Q: What does r²SCAN+rVV10 give for triclinic Sn6(S6)(P2S6)6 [P1, No. 1]?
A: The volume is 23.1 Å³/atom.

Task: estimate the PBEsol result for hexagonal Zr3O [P6/mmm, No. 191].
Answer: shear modulus 75 GPa and Young's modulus 190 GPa

Task: estimate the HSE06+D3 result for orthorhombic KMgZnSbTe [Pnma, No. 62].
Answer: computed least direct gap 1.21 eV, density 4.42 g/cm³ and energy above competing phases 30 meV/atom

Q: What does r²SCAN give for monoclinic BaHg2(AsO4)2 [P2_1/c, No. 14]?
A: The formation energy is -1.45 eV/atom.

Q: What does r²SCAN+rVV10 give for Sc3InSe6 [P2/c]?
A: The net magnetic moment is 0.00 μB/atom.

Task: estimate the r²SCAN result for LaSmSiO5 [I4/mmm].
Answer: volume 12.7 Å³/atom

Task: estimate the r²SCAN result for trigonal Sc2InN2 [P-3m1, No. 164].
Answer: density 4.30 g/cm³, energy above competing phases 472 meV/atom, cohesive energy 5.28 eV/atom and states at Fermi level 0.16 per eV per atom

Task: estimate the r²SCAN result for tetragonal SnGeSi2 [I-42d, No. 122].
Answer: density 4.26 g/cm³, energy above competing phases 99 meV/atom and cohesive energy 4.02 eV/atom

Q: What does r²SCAN+U give for monoclinic MnV4O5 [C2/m, No. 12]?
A: The computed least direct gap is 2.02 eV.

Task: estimate the r²SCAN+rVV10 result for triclinic MgSO3·5H2O [P-1, No. 2].
Answer: volume 8.4 Å³/atom

Q: What does r²SCAN give for orthorhombic Zn2WO5 [Cmcm, No. 63]?
A: The net magnetic moment is 0.00 μB/atom.

Task: estimate the r²SCAN+rVV10 result for triclinic Cr2SnBi4 [P-1, No. 2].
Answer: density 8.88 g/cm³, energy above competing phases 62 meV/atom, cohesive energy 2.96 eV/atom and states at Fermi level 0.17 per eV per atom

Q: What does r²SCAN give for orthorhombic HfFeSi3 [Amm2, No. 38]?
A: The net magnetic moment is 0.14 μB/atom.

Task: estimate the the learned potential PET-MAD, at its own relaxed structure and not DFT's result for monoclinic AgGa [Pm, No. 6].
Answer: volume in a learned potential, at its own relaxed structure 18.89 Å³ per atom, formation energy in a learned potential, at its own relaxed structures 0.076 eV per atom and energy above rivals in a learned potential, at its own relaxed structures 83 meV per atom
Experimentally, AgGa (Pm-3m) has a volume of 15.94 Å³/atom (diffraction).

Q: What does r²SCAN give for antiperovskite Lu3InN [Pm-3m, No. 221]?
A: The formation energy is -1.14 eV/atom.

Q: What does r²SCAN give for tetragonal SrCoPd [P4/nmm, No. 129]?
A: The density is 6.22 g/cm³, the energy above competing phases is 355 meV/atom, the cohesive energy is 3.59 eV/atom and the states at Fermi level is 0.50 per eV per atom.

Task: estimate the r²SCAN result for monoclinic HfV2Co [Cm, No. 8].
Answer: density 9.68 g/cm³, cohesive energy 5.20 eV/atom and states at Fermi level 0.799 per eV per atom

Task: estimate the r²SCAN result for triclinic SrBS3 [P-1, No. 2] (spin-unpolarized).
Answer: computed band gap 1.57 eV

Q: What does r²SCAN+rVV10 give for monoclinic Cu2TiO3(SeO3) [C2/c, No. 15]?
A: The largest atomic moment is 0.67 μB, the magnetisation is 0.00 T and the lead of parallel spins over the best other order is -2 meV per magnetic atom.

Q: What does r²SCAN give for monoclinic Ga3AlO3 [C2/m, No. 12]?
A: The volume is 12.5 Å³/atom.

Task: estimate the r²SCAN result for orthorhombic Ti4C [Cmmm, No. 65].
Answer: density 4.49 g/cm³, energy above competing phases 113 meV/atom, cohesive energy 5.61 eV/atom and states at Fermi level 0.85 per eV per atom

Q: What does r²SCAN give for the (201) surface of LaCoNi4 [Cmmm]?
A: The work function is 3.60 eV.

Q: What does r²SCAN+U give for monoclinic Lu2NiCrO6 [P2_1/c, No. 14]?
A: The net magnetic moment is 0.00 μB/atom.

Q: What does r²SCAN give for the (010) surface of YCoAl4 [Cmcm] (no spin)?
A: The work function is 4.09 eV.